Crystal; Symmetry; Theory; Result; expt.
Y3AsO6; Cmc21; HSE06; "calculated lowest direct bandgap 4.31 eV; calculated band gap with SOC 4.11 eV"; -
Sr4BiO(PO4)3; P21/m; HSE06; "calculated lowest direct bandgap 5.69 eV; calculated band gap with SOC 4.82 eV; calculated direct band gap with SOC 4.82 eV"; -
C8H7FO2; P21/c; HSE06; "calculated lowest direct bandgap 3.77 eV; calculated band gap with SOC 3.44 eV"; -
PtVO4; I41md; HSE06; "calculated lowest direct bandgap 2.36 eV; calculated band gap with SOC 2.06 eV"; -
Ba2NbSbO6; Pmmn; HSE06; "calculated lowest direct bandgap 3.16 eV; calculated band gap with SOC 3.14 eV; calculated direct band gap with SOC 3.14 eV"; -
As2Se2Cl; P-1; r²SCAN+rVV10; calculated lowest direct bandgap 1.74 eV; -
CdZnSe2; Pnma; HSE06; "calculated lowest direct bandgap 1.57 eV; calculated band gap with SOC 1.56 eV"; CdZnSe2 (alloy, F-43m): band gap 2.1 eV (experimental value quoted from Adachi's 2009 compilation)
K4ZnW3O12; P-1; r2SCAN; "calculated lowest direct bandgap 5.04 eV; calculated band gap with SOC 4.98 eV"; -
Yb(SeO3)Cl; Pnma; HSE06; calculated lowest direct bandgap 4.10 eV; -
Rb3CeY3Se8; R-3m; HSE06; "calculated lowest direct bandgap 2.05 eV; calculated band gap with SOC 1.78 eV; calculated direct band gap with SOC 1.86 eV"; -
Bi4VTe7; P-3m1; HSE06; calculated lowest direct bandgap 1.00 eV; -
Zn2(BO3)(OH); P21; HSE06; "calculated lowest direct bandgap 5.17 eV; calculated band gap with SOC 4.98 eV"; band gap 5.33 eV (powder, 295 K, diffuse reflectance)